Simulation summary

lithium arsenide (Li₃As) (Fm3̄m, cubic) by HSE06 -> theoretical bandgap energy 1.77 eV
RhTeF (P63/mmc) by HSE06 -> theoretical bandgap energy 1.55 eV
Ni₂OF₃ (Amm2, orthorhombic) by HSE06 -> theoretical bandgap energy 2.42 eV
Na₂PdH₃ (Fmm2, orthorhombic) by HSE06 -> theoretical bandgap energy 1.74 eV
TiRuF₆ (R3̄, rhombohedral) by r2SCAN+rVV10 -> theoretical bandgap energy 0.83 eV
CoFeO₃ (R3c, rhombohedral) by r2SCAN+U -> theoretical bandgap energy 2.06 eV
zinc-blende ZnSe (F-43m) by an optimally tuned hybrid with spin-orbit coupling -> theoretical bandgap energy 2.83 eV [measured: band gap 2.58 eV (sphalerite, at Γ)]
MgTaO₃(OH) (Pm, monoclinic) by r2SCAN -> theoretical bandgap energy 3.95 eV
AgSi₂P₃ (Imm2, orthorhombic) by r2SCAN -> theoretical bandgap energy 0.00 eV
SrS (Pm-3m) by HSE06 -> theoretical bandgap energy 2.70 eV [measured: SrS (Fm-3m): band gap 4.1 eV]
Na₄Te₂(CO₃) (P6̄m2, hexagonal) by HSE06 -> theoretical bandgap energy 1.68 eV
CsBiS₂ (R3̄m, rhombohedral) by HSE06 -> theoretical bandgap energy 1.97 eV [measured: CsBiS2 (γ): band gap 1.1 eV]